1. BeCdNCl (P3m1): PET-OMAD-S (machine-learned potential) minimum optical phonon frequency ω_min at the Γ point (imaginary modes negative) -85.34 cm^-1
2. α-quartz SiO2 (P3121), -1.5% biaxial strain parallel to (0001): PET-OMat-S (machine-learned potential) minimum optical phonon frequency ω_min at the Γ point (imaginary modes negative) 122.5 cm^-1
3. stannite-type Ag2ZnSnS4: GGA-PBEsol minimum optical phonon frequency ω_min at the Γ point (imaginary modes negative) 40.00 cm^-1
4. intermetallic PtAg5 (P-3m1): MACE-MPA-0 (machine-learned potential) minimum optical phonon frequency ω_min at the Γ point (imaginary modes negative) 30.10 cm^-1
5. indium gallium aluminum antimonide InGaAlSb3 (P3m1): PET-OMat-S (machine-learned potential) minimum optical phonon frequency ω_min at the Γ point (imaginary modes negative) 23.59 cm^-1
6. BaGeF6 (R-3m): GGA-PBE minimum optical phonon frequency ω_min at the Γ point (imaginary modes negative) 36.95 cm^-1
7. Al4PAs2Sb (Pmm2), uniaxially strained by +1.6% along [100]: GGA-PBEsol minimum optical phonon frequency ω_min at the Γ point (imaginary modes negative) 66.25 cm^-1
8. Hg2Zn4Se3Te3 (P3m1), +4.5% shear, axes [11-20] and [0001]: SevenNet-l3i5 (machine-learned potential) minimum optical phonon frequency ω_min at the Γ point (imaginary modes negative) 17.56 cm^-1
9. ω-Ti, +2% biaxial strain parallel to (10-10): GGA-PBE minimum optical phonon frequency ω_min at the Γ point (imaginary modes negative) 124.9 cm^-1
10. gamma-InSe (R3m), [0001] axis strained by -3%, remaining dimensions unchanged: PBE+D3(BJ) minimum optical phonon frequency ω_min at the Γ point (imaginary modes negative) 40.13 cm^-1
11. alpha-CaF2: GGA-PBEsol minimum optical phonon frequency ω_min at the Γ point (imaginary modes negative) 254.0 cm^-1, ⟨ε_∞⟩ 2.313; vs expt.: electronic permittivity = 2.05 (fluorite, 300 K, FT-IR reflectivity and transmittance with Lorentz fit)
12. intermetallic WGa3 (I4/mmm): PW91 minimum optical phonon frequency ω_min at the Γ point (imaginary modes negative) 96.85 cm^-1
13. C15 TaV2 (Fd-3m), -1% uniaxial strain along [001]: GGA-PBEsol minimum optical phonon frequency ω_min at the Γ point (imaginary modes negative) 155.2 cm^-1
14. L10 PdPt (P4/mmm): GGA-PBE minimum optical phonon frequency ω_min at the Γ point (imaginary modes negative) 140.5 cm^-1
15. ordered W0.5Mo0.5Te2 (P-6m2), -2.25% biaxial strain parallel to (0001): rev-vdW-DF2 minimum optical phonon frequency ω_min at the Γ point (imaginary modes negative) 24.62 cm^-1
16. Cu3Au-type NiPt3: GGA-PBE (remark: not the ground state) minimum optical phonon frequency ω_min at the Γ point (imaginary modes negative) 115.2 cm^-1
17. intermetallic FeRu (P4/mmm): GGA-PBE (remark: doubtful) minimum optical phonon frequency ω_min at the Γ point (imaginary modes negative) 154.2 cm^-1
18. ZnPb3O4 (P4mm), +0.5% uniaxial strain along [100]: PBE+D3(BJ) minimum optical phonon frequency ω_min at the Γ point (imaginary modes negative) 28.45 cm^-1, ⟨ε_∞⟩ 6.337, direction-averaged n(0) 2.517
19. hcp Ru: GGA-PBE minimum optical phonon frequency ω_min at the Γ point (imaginary modes negative) 194.4 cm^-1
20. InAl2SbAs2 (Imm2): PET-OMAD-S (machine-learned potential) minimum optical phonon frequency ω_min at the Γ point (imaginary modes negative) 49.56 cm^-1
21. TaRuC2 (P4/mmm): GGA-PBE minimum optical phonon frequency ω_min at the Γ point (imaginary modes negative) -117.8 cm^-1
22. intermetallic Au2PdSn3 (R-3c): SevenNet-0 (machine-learned potential) minimum optical phonon frequency ω_min at the Γ point (imaginary modes negative) 22.48 cm^-1
23. weberite-type Na2NiAlF7: SevenNet-0 (machine-learned potential) minimum optical phonon frequency ω_min at the Γ point (imaginary modes negative) -34.27 cm^-1
24. cubic AgNbO3: LAK minimum optical phonon frequency ω_min at the Γ point (imaginary modes negative) -256.2 cm^-1
25. intermetallic Pd3Cu (I4/mmm): EAM (force field) minimum optical phonon frequency ω_min at the Γ point (imaginary modes negative) 137.4 cm^-1
26. MoSTe, nanosheet, in-plane strain: +1%, biaxial: GGA-PBE minimum optical phonon frequency ω_min at the Γ point (imaginary modes negative) 156.9 cm^-1
27. trigonal Te, [1-100] axis strained by +1.6%, remaining dimensions unchanged: GGA-PBEsol minimum optical phonon frequency ω_min at the Γ point (imaginary modes negative) 79.44 cm^-1
28. NbWTaSi6 (I4mm): PET-OMat-S (machine-learned potential) minimum optical phonon frequency ω_min at the Γ point (imaginary modes negative) 106.4 cm^-1
29. tungsten molybdenum silicide W2MoSi6 (C222), [001] axis strained by -1.5%, remaining dimensions unchanged: optB88-vdW minimum optical phonon frequency ω_min at the Γ point (imaginary modes negative) 149.1 cm^-1
30. intermetallic Cu2AuBi (F-43m): PET-MAD-S 1.6 (machine-learned potential) minimum optical phonon frequency ω_min at the Γ point (imaginary modes negative) 47.01 cm^-1
31. PtNiCo3 (P3m1): EAM (force field) minimum optical phonon frequency ω_min at the Γ point (imaginary modes negative) 108.8 cm^-1
32. InAlPAs (Pmm2), +1% uniaxial strain along [001]: GGA-PBEsol minimum optical phonon frequency ω_min at the Γ point (imaginary modes negative) 76.40 cm^-1